{"compound": "BaSr2OsO6(O2)", "space_group": "P2/m", "method": "HSE06", "theoretical minimum vertical gap between the valence and conduction bands [eV]": 1.22, "theoretical Eg^SOC [eV]": 1.10, "theoretical smallest direct gap including spin–orbit coupling (SOC) [eV]": 1.14}
{"compound": "ScPaTi2O8", "space_group": "I-4", "method": "HSE06", "theoretical minimum vertical gap between the valence and conduction bands [eV]": 4.61, "theoretical Eg^SOC [eV]": 4.35, "theoretical smallest direct gap including spin–orbit coupling (SOC) [eV]": 4.41}
{"compound": "Sr2CoWO6", "space_group": "C2/m", "method": "HSE06", "theoretical minimum vertical gap between the valence and conduction bands [eV]": 3.36, "theoretical Eg^SOC [eV]": 3.17}
{"compound": "RbHgNpTe3", "space_group": "Cmcm", "method": "r²SCAN+rVV10", "theoretical minimum vertical gap between the valence and conduction bands [eV]": 0.53, "theoretical Eg^SOC [eV]": 0.33}
{"compound": "ordered ZnI0.5Br1.5", "space_group": "Pmm2", "method": "HSE06", "theoretical minimum vertical gap between the valence and conduction bands [eV]": 3.29, "theoretical Eg^SOC [eV]": 2.96, "theoretical smallest direct gap including spin–orbit coupling (SOC) [eV]": 3.13}
{"compound": "C24H12B2N4S4", "space_group": "P-1", "method": "HSE06", "theoretical minimum vertical gap between the valence and conduction bands [eV]": 1.22, "theoretical Eg^SOC [eV]": 1.21}
{"compound": "BeHCl", "space_group": "Cmc2_1", "method": "HSE06", "theoretical minimum vertical gap between the valence and conduction bands [eV]": 7.04, "theoretical Eg^SOC [eV]": 6.81}
{"compound": "CrPS4", "space_group": "C2/m", "method": "HSE06", "theoretical minimum vertical gap between the valence and conduction bands [eV]": 2.21, "measured": "optical gap = 1.4 eV (optical absorption edge)"}
{"compound": "C2H8CaO6P2", "space_group": "C2/c", "method": "HSE06", "theoretical minimum vertical gap between the valence and conduction bands [eV]": 7.53, "theoretical Eg^SOC [eV]": 7.36}
{"compound": "KBC9N3F5", "space_group": "P2_1/c", "method": "HSE06", "theoretical minimum vertical gap between the valence and conduction bands [eV]": 5.34, "theoretical Eg^SOC [eV]": 5.34}
{"compound": "AsSeI", "space_group": "P21/c", "method": "HSE06", "theoretical minimum vertical gap between the valence and conduction bands [eV]": 2.11, "theoretical Eg^SOC [eV]": 2.00, "theoretical smallest direct gap including spin–orbit coupling (SOC) [eV]": 2.06}
{"compound": "NaSrIrH6", "space_group": "F-43m", "method": "r2SCAN", "theoretical minimum vertical gap between the valence and conduction bands [eV]": 3.75, "theoretical Eg^SOC [eV]": 3.43}
{"compound": "LiCrPO4", "space_group": "P2_1/m", "method": "HSE06", "theoretical minimum vertical gap between the valence and conduction bands [eV]": 4.26}
{"compound": "Li3TbHo2Se6", "space_group": "C2/m", "method": "HSE06", "remark": "4f levels left out", "theoretical minimum vertical gap between the valence and conduction bands [eV]": 2.96}
{"compound": "Rb2SrCr2O8", "space_group": "R-3m", "method": "HSE06", "theoretical minimum vertical gap between the valence and conduction bands [eV]": 4.54, "theoretical Eg^SOC [eV]": 4.37}
{"compound": "Li3PaBr2Cl6", "space_group": "C2/m", "method": "HSE06", "theoretical minimum vertical gap between the valence and conduction bands [eV]": 2.61, "theoretical Eg^SOC [eV]": 2.37, "theoretical smallest direct gap including spin–orbit coupling (SOC) [eV]": 2.37}
{"compound": "Sr2Cu2TeO6Br2", "space_group": "P21/c", "method": "r2SCAN", "theoretical minimum vertical gap between the valence and conduction bands [eV]": 1.53, "theoretical Eg^SOC [eV]": 1.52}
{"compound": "KUSi2O7", "space_group": "P4/mbm", "method": "HSE06", "theoretical minimum vertical gap between the valence and conduction bands [eV]": 4.01}
{"compound": "AgZnCrF6", "space_group": "P-31c", "method": "HSE06", "theoretical minimum vertical gap between the valence and conduction bands [eV]": 4.64}
{"compound": "CsVMo2O8", "space_group": "P-3m1", "method": "HSE06", "theoretical minimum vertical gap between the valence and conduction bands [eV]": 2.74}
{"compound": "K2AgPu3O12", "space_group": "C2/m", "method": "HSE06", "theoretical minimum vertical gap between the valence and conduction bands [eV]": 2.03}
{"compound": "Pm5Re2O12", "space_group": "C2/m", "method": "HSE06", "remark": "4f levels left out", "theoretical minimum vertical gap between the valence and conduction bands [eV]": 1.31}
{"compound": "Au3NbTe2Se2", "space_group": "Cmm2", "method": "HSE06", "theoretical minimum vertical gap between the valence and conduction bands [eV]": 1.87, "theoretical Eg^SOC [eV]": 1.46, "theoretical smallest direct gap including spin–orbit coupling (SOC) [eV]": 1.84}
{"compound": "C10H6CuN6O8", "space_group": "P-1", "method": "HSE06", "theoretical minimum vertical gap between the valence and conduction bands [eV]": 3.71}